DFT results

## Ba2TlPCl2 (P-6m2), +1.5% biaxial strain in the (0001) plane
MS2 results
electron band mass: 0.44 m₀

## triclinic C4H6Cl10Si4 (P-1, No. 2)
HSE06+D3(BJ) results
electron band mass: 0.78 m₀

## trigonal Mo2W2S7Te (P3m1, No. 156), uniaxially strained by +0.8% along [11-20]
rev-vdW-DF2 results
electron band mass: 0.45 m₀

## CoTiO3 (Pnma), on the lattice of MnTiO3
DFT (PBEsol) results
total magnetic moment per atom: 0.60 μB per atom

## monoclinic GeO2 (germanium(IV) oxide) (C2/m, No. 12)
hybrid DFT (HSE06) results
computed lowest direct bandgap: 5.600 eV
measured: GeO2 (rutile, P42/mnm): band gap 4.68 eV (10 K, optical absorption)

## monoclinic Cu2HgSiSeTe3 (Cm, No. 8), +2% equibiaxial strain in (100)
MACE-MPA-0 (machine-learned potential) results
cell volume per atom: 28.4 Å3/atom

## Eu2Zn7Al (P-4m2), +1% uniaxial strain along [110]
DFT (PBEsol) results
strain averaged over the two transverse directions: -0.314 %

## MgAgHg2Te4 (Ama2)
DFT (PBEsol) results
computed band gap: 0.00 eV

## tetragonal CaAuCd3 (I4mm, No. 107)
DFT (r2SCAN) results
cell volume per atom: 23.9 Å3/atom

## tetragonal MgHg2ZnTe4 (P-4m2, No. 115), uniaxially strained by +1% along [001]
r2SCAN+rVV10+SOC results
hole effective mass (harmonic mean over directions): 0.106 m₀

## TiCu7 (Fm-3m)
r2SCAN-L results
remark: doubtful: it includes the strain energy of another functional's geometry
formation enthalpy: 0.09 eV/atom

## rhombohedral LaZnPS (R-3m, No. 166)
PET-MAD-S 1.6 (machine-learned potential) results
formation enthalpy: -1.41 eV/atom